First-principles data

Compound  Space group  Case  Theory  V/N [Å³/atom]  measured
SnSi3C2Ge2  P3m1, no. 156  -  rev-vdW-DF2  16.1  -
TaVO5  I4mm, no. 107  20 GPa  PBEsol  13.4  TaVO5 (Pnma) at ambient pressure: volume 16.19 Å³/atom (diffraction)
WMoTe4  Cm  -  rev-vdW-DF2  25.6  -
WMoGe2Si2  Amm2, no. 38  +3% (001) biaxial strain  PBE  15.2  -
MgScGaO4  R3m, no. 160  -1.5% (0001) biaxial strain  SevenNet-l3i5 (machine-learned potential)  11.4  -
ScInN2  P4/nmm, no. 129  -  PBE  12.3  -
PbSi3C2Ge2  P3m1, no. 156  2 GPa  rev-vdW-DF2  16.2  -
SnSi5C2Ge4  Pm, no. 6  -  optB88-vdW  18.9  -
NaGaO2 (sodium gallate)  P4/mmm, no. 123  -  PBE  10.3  NaGaO2 (Pna21): volume 13.12 Å³/atom (diffraction)
La2NiVO6  P4/mmm  -  PBEsol  11.3  -
ScGaAl2N4  P3m1, no. 156  -  rSCAN  11.7  -
corundum-type indium(III) oxide  R-3c, no. 167  -  PET-MAD-S 1.6 (machine-learned potential)  12.7  volume 12.61 Å³/atom (diffraction)
BaIn4Ge3  P4/mmm, no. 123  -  LDA  25.5  -
La2FeAlO6  R-3, no. 148  -3% (0001) biaxial strain  SevenNet-l3i5 (machine-learned potential)  11.2  -
TaPt2S6  C2/m  -  r2SCAN+D3(BJ)  19.4  -
willemite-II Si3N4  I-43d  -  PBE  9.8  Si3N4 (P63/m): volume 10.39 Å³/atom (200 K, diffraction)